Simulation summary

GGA-PBEsol run on ordered TiSb0.5P0.5 [P63/mmc], wavelength: 555, thickness: 200 finished: CIELAB yellow-blue coordinate b* = -6, C* (CIE L*C*h) = 8, solar absorptance of a flat surface = 47 %, daylight transmittance at a film thickness of 200 nm = 0.00 %, spectral bandwidth of optical hyperbolicity = 0.00 eV, reflectance difference between polarizations at 555 nm = 3 points
r²SCAN+DMFT at 600 K with no U on the anions and a fixed double counting, paramagnetic, from the conductivity under 0.5 eV run on ZnFeMn2N [P4/mmm] finished: plasma energy ħω_p from σ1(ω) below 0.5 eV in dynamical mean-field theory = 3.43 eV
HSEsol run on Ag2BaO2 [I41/amd] finished: volume per atom = 18 A^3/atom
r²SCANh run on Nb2Ba4O9 [P63/m] (remark: without LO-TO splitting) finished: maximum zone-center phonon frequency (no LO-TO splitting) = 808 cm-1
r²SCAN+U, with HSE06's ε∞ run on Ba2CuTeO6 [I4/mmm] finished: highest phonon frequency at Γ with the non-analytical term correction = 713 cm-1, static birefringence = 0.473
HSE run on ZnBa2TeO6 [Fm-3m] finished: computed electronic band gap = 2.7 eV [lab value: ZnBa2TeO6 (12-layer polytype, R-3m): band gap 3.52 eV (powder, UV-visible absorption)]
r²SCAN+rVV10 run on Dy2GeO5 [C2/c] finished: B0 = 86 GPa
r²SCAN+rVV10 run on Hf3Te2 [I4/mmm] finished: B0 = 56 GPa
r²SCAN+rVV10 run on In2Ba2Se5(1 0 0) surface [Pbca] finished: E_vac − E_VBM = 5.1 eV
r²SCAN+rVV10 run on monazite-type BiPO4 [P21/c] finished: formation enthalpy = -2.2 eV atom⁻¹ [lab value: formation enthalpy -1173 kJ/mol, or -2.026 eV/atom (monoclinic)]
anisotropic Eliashberg theory in r²SCAN run on Ru2NdB2 [Fddd] finished: anisotropic Eliashberg Tc with the r2SCAN functional (incl. SOC correction, if any) = 1.4 K
Boltzmann equation in the hybrid HSE06 run on SrAl4O7 [C2/c], temperature: 300 finished: mean phonon thermal conductivity at room temperature from Boltzmann transport with the HSE06 hybrid functional = 8.17 W/m·K, smallest principal value of the HSE06 BTE lattice thermal conductivity tensor at room temperature = 6.87 W/m·K, ratio of maximum to minimum directional lattice thermal conductivity at room temperature from the Boltzmann transport equation with HSE06 = 1.54, average phonon linewidth as a percentage of frequency at room temperature from a BTE calculation at the HSE06 level = 1.15 %
BEEF-vdW run on VZrN [P4/nmm], compare: mixture finished: E_f (BEEF-vdW) = -1.150 eV atom⁻¹, Bayesian error estimate for the energy of formation (BEEF-vdW) = 0.158 eV atom⁻¹, ensemble error estimate for the energy with respect to the mixture of competing phases = 17 meV/atom, fraction of the ensemble in which it is lower in energy than the mixture of competing phases = 98 %
r²SCAN run on Sc6AsS3(2 0 -1) surface [P21/m] finished: surface energy = 1.0 J/m^2
r²SCAN run on GaCdSbS [R3m] finished: B0 = 55 GPa
r²SCAN run on MoBiO4 [Cmcm] (remark: without scattering by electrons; metallic, and in good metals electrons carry most of the heat; the lattice part leaves out scattering by electrons, so may be too high) finished: BTE-calculated LTC along the a axis at room temperature using r2SCAN = 7.17 W/m·K, phonon thermal conductivity along b at room temperature from r²SCAN Boltzmann transport calculations = 2.46 W/m·K, c-axis κ_lat at room temperature from first-principles Boltzmann transport (r²SCAN) = 3.25 W/m·K, lattice contribution to the thermal conductivity at room temperature (directional average, single isotope per element, r2SCAN + BTE) = 4.32 W/m·K, r2SCAN Boltzmann-transport lattice thermal conductivity κl along the best-conducting direction at room temperature = 7.17 W/m·K